- B4 Rh5 (P6₃/mmc), at 5 GPa: PET-OMat-S (machine-learned potential) volume 10.7 A^3/atom [expt.: B4 Rh5 (P63/mmc) at ambient pressure: volume = 10.72 Å³/atom (diffraction)]
- P2 Pb1 Si1 (R3m): PBE+D3(BJ) volume 25.5 A^3/atom
- Ge1 Pd2 Si3 V2 (Pm): PET-OMat-S (machine-learned potential) volume 14.9 A^3/atom
- Ru4Pb3Si (R3): PBE volume 18.1 A^3/atom
- fcc Pt: vdW-DF-C09 volume 15.1 A^3/atom [expt.: volume = 15.09 Å³/atom (diffraction)]
- Cu3 In1 O2 (Pmma): optB88-vdW volume 16.0 A^3/atom
- Ca1 O6 Sr1 Ti2 (I4̄2m): CHGNet 0.3.0 (machine-learned potential) volume 11.9 A^3/atom
- As1 Ga2 In1 P2 (Imm2): PBE volume 23.6 A^3/atom
- B1 Ga1 N1 Sb1 (R3m): optB88-vdW volume 14.9 A^3/atom
- Ga1 In1 Te2 (I222): PBE volume 31.2 A^3/atom
- Pb2 S1 Te1 (Cm): r2SCAN volume 31.8 A^3/atom
- Ca3 F8 Pb1 (Cmmm), +1.5% (001) biaxial strain: PBEsol volume 14.5 A^3/atom
- Bi2 Ge1 Se1 Te3 (Imm2): PBE volume 34.6 A^3/atom
- Al5 In3 Sb8 (Cm), +2% (010) biaxial strain: PBEsol volume 31.9 A^3/atom
- C1 Si11 (P3m1): r2SCAN volume 18.5 A^3/atom
- Re1 S2 Se2 W1 (Pm): PBE+D3(BJ) volume 18.4 A^3/atom
- elpasolite Cs₂NaYCl₆, at 1 GPa: LDA volume 27.3 A^3/atom [expt.: Cs2NaYCl6 (Fm-3m) at ambient pressure: volume = 30.97 Å³/atom (diffraction)]
- Hg4 S2 Se1 Te1 (P3m1): LDA volume 27.8 A^3/atom
- Cr1 O4 W1 (Cmmm), +1% uniaxial deformation along [001]: MACE-MPA-0 (machine-learned potential) (remark: doubtful: it relaxed to a cell whose proportions differ from the given one's by over 8%) volume 11.4 A^3/atom
- Ge1 Si1 (R3m): GFN1-xTB (tight binding) volume 23.1 A^3/atom
- Ba3HfSn2O9 (P4/mmm), -1% uniaxial strain along [110]: PET-MAD-S 1.6 (machine-learned potential) volume 14.2 A^3/atom
- SrZrO3 (Cmcm): rigid-ion Morse (force field) volume 14.1 A^3/atom [expt.: SrZrO3 (Pnma): volume = 13.79 Å³/atom (diffraction)]
- CuGa5Se8 (F-43m): optB88-vdW volume 22.9 A^3/atom
- Ag2 Se1 (P2₁2₁2₁): r2SCAN volume 20.1 A^3/atom [expt.: volume = 19.86 Å³/atom (290 K, diffraction)]